Computed values

| Crystal | Space group | Case | experiment | Method | Result |
|---|---|---|---|---|---|
| Zr$_{2}$CoAl$_{8}$ intermetallic | P4/mmm, no. 123 | (113)-oriented surface, spin-paired calculation | - | r2SCAN | work function Φ 4.54 eV |
| pyrite-type ZnSe$_{2}$ | - | (210)-oriented surface | - | r2SCAN+rVV10 | surface energy σ 0.45 J m-2 |
| barium scandium oxide (Ba$_{3}$Sc$_{4}$O$_{9}$) | R$\bar{3}$m, no. 166 | - | - | HSE06 | calculated VBM–CBM gap 4.98 eV |
| In2GeS | I-42d | - | - | HSE06+D3 | E$_{form}$ -0.26 eV atom⁻¹ |
| rhodium hafnium silicide (Rh$_{2}$HfSi) | Fm$\bar{3}$m, no. 225 | - | - | r2SCAN | lowest zone-center optical phonon frequency -11 1/cm; highest Γ-point phonon frequency without LO–TO splitting 222 1/cm |
| YTa3O9 | P21/m | - | - | the Bethe-Salpeter equation (on r2SCAN's bands) | E$_{b}$^BSE (lowest singlet exciton) 0.721 eV; exciton singlet–triplet splitting 138.2 meV; splitting between the lowest singlet and the first non-dark singlet 25 meV; E(first bright exciton) − E(S$_{1}$) 55 meV |
| rubidium zinc sulfide (Rb$_{2}$Zn$_{3}$S$_{4}$) | Ibam, no. 72 | (123)-oriented surface | - | r2SCAN | surface energy σ 0.35 J m-2 |
| pyrochlore Bi$_{2}$Ti$_{2}$O$_{7}$ | - | - | - | G0W0@r2SCAN | G0W0 Fermi surface complexity factor for electrons 3.6; G0W0 electron effective mass along the lightest direction 0.69 mₑ; m$_{e}$* (G0W0, heaviest direction) 0.69 mₑ; assured G₀W₀ conduction-band complexity factor 3.6; assured electron density-of-states effective mass (G0W0) 1.63 mₑ |
| Y$_{4}$ZnGa$_{3}$ intermetallic | Imm2, no. 44 | - | - | r2SCAN, with independent particles | k$_{film}$(365 nm) 1.59; n (film, λ = 365 nm) 2.32 |
| ScRuSn intermetallic | I4/mmm, no. 139 | - | - | r2SCAN | E$_{form}$ -0.66 eV atom⁻¹ |
| CuBe2GaTe4 | I-4 | (100) surface | - | r2SCAN | surface energy σ 0.72 J m-2 |
| tantalum boride (Ta$_{5}$B$_{6}$) | Cmmm, no. 65 | - | - | r2SCAN | ratio of the second-largest to the largest principal plasma energy 0.96; total solar absorptance of a smooth, flat surface 40 %; daylight transmittance at a film thickness of 10 nm 24.3 %; plasmonic figure of merit −ε′/ε″ at 555 nm 0.01; reflectance R at λ = 555 nm 52 %; 555 nm reflectivity contrast between light polarizations 5 points |
| Sr$_{2}$CuGa intermetallic | R3m, no. 160 | - | - | rev-vdW-DF2 | E$_{form}$ -0.27 eV atom⁻¹ |
| CuAu-ordered Ga$_{0.5}$Al$_{0.5}$As | - | - | - | r2SCANh | high-frequency dielectric constant 9.20; lowest zone-center optical phonon frequency 96 1/cm; highest Γ-point phonon frequency including LO–TO splitting 400 1/cm |
| chalcopyrite CuGaS$_{2}$ | I$\bar{4}$2d, no. 122 | temperature: 300 | thermal conductivity 9.3 W/(m K) (295 K) | Boltzmann equation in the hybrid HSE06 | average lattice thermal conductivity at 300 K from the Boltzmann transport equation (HSE06) 9.39 W/m·K; lattice thermal conductivity along the least conductive direction at 300 K (BTE, HSE06) 8.99 W/m·K; highest-to-lowest directional ratio of lattice thermal conductivity κ$_{l}$ at 300 K obtained by solving the BTE with HSE06 1.13; mean ratio of phonon linewidth to phonon frequency at 300 K from the Boltzmann equation with HSE06 force constants 3.26 % |
| Cd2 Ge1 Te4 | I$\bar{4}$, no. 82 | - | - | r2SCAN+rVV10 | bulk elastic modulus 32 GPa |